Ru4Ir (R-3m), (10-11) surface, 9.2 Å film
functional: HSE06
calculated band gap: 0.00 eV

SnZrS2Se2 (Pmn21, orthorhombic), 2D form, layer number N = 1
functional: HISS
calculated band gap: 1.02 eV

SnCoU(10-10) surface (P-62m, hexagonal), film thickness 12.0 Å
functional: r2SCAN
remark: doubtful
calculated band gap: 0.00 eV
observed: bulk SnCoU (ZrNiAl type, P-62m): band gap = 0 eV (a metal, no gap)

ZrTiO4 (P-421m), (100) surface, 4.7 Å film
functional: PBEsol
calculated band gap: 3.66 eV
observed: bulk ZrTiO4 (alloy, Pbcn): band gap = 3.65 eV (diffuse reflectance at room temperature)